| Crystal | Symmetry | Case | experiment | Theory | Remark | Result |
|---|---|---|---|---|---|---|
| SbTe5 | P2/m, #10 | (001) biaxial strain, ε∥ = +3%, ε⊥ = 0 | - | LDA | without LO-TO splitting | highest zone-center phonon 137 cm-1 |
| In3AlP3As | Pmm2, #25 | in the Ga3AlP3As lattice | - | PBEsol | - | theoretical smallest direct gap 1.274 eV |
| YPb2 | P21/m, #11 | - | - | PBEsol | doubtful | density of states within about 0.4 eV of the Fermi level 0.562 states/eV per atom |
| In2Ga2AlP5 | I-4m2, #119 | - | - | r²SCAN+rVV10 | doubtful | electron effective mass 0.33 m_e |
| BeGePAs | I212121, #24 | - | - | HSE03 | - | hole mass (harmonic mean over directions) 0.246 m_e; shear modulus (Hill average) 64.39 GPa; Young's modulus (Hill average) 153.9 GPa; highest zone-centre vibration of the computed cell 581.0 cm⁻¹; Poisson's ratio (Hill average) 0.195; longitudinal speed of sound in a polycrystal 6.369 km/s |
| CaLuGaSi | Amm2 | - | - | SCAN | doubtful: it includes the strain energy of another functional's geometry | formation energy -0.58 eV/atom |
| ZnHfO3 | R3c, #161 | - | - | SG4 | - | hole mass (harmonic mean over directions) 2.713 m_e |
| Rb2CN2 | C2/m, #12 | - | - | r²SCAN50 | - | theoretical band gap 6.86 eV |
| TiAu2 | I4/mmm | +2.4% uniaxial strain along [100] | - | LDA | - | density of states within about 0.2 eV of the Fermi level 0.682 states/eV per atom; mean Fermi velocity 1.766 10⁵ m/s; largest spin moment on one atom 0.000 μB; energy relative to the unstrained cell -0.077 meV/atom; uniaxial stress, positive in tension -0.081 GPa |
| AuCrSe2 | R3m | - | - | r²SCAN | - | magnetic moment 0.75 μB/atom |
| CoSn2 | Fm-3m, #225 | (001) biaxial strain, ε∥ = +1%, ε⊥ = 0 | - | WC | - | theoretical band gap 0.00 eV |
| r-BN | R3m | +2% biaxial strain in the (0001) plane | unstrained BN (rhombohedral, ABC stacking, R3m): highest zone-centre phonon = 1366 cm⁻¹ (powder, Raman spectroscopy) | GFN1-xTB (tight binding) | without LO-TO splitting | highest zone-center phonon 1140 cm-1 |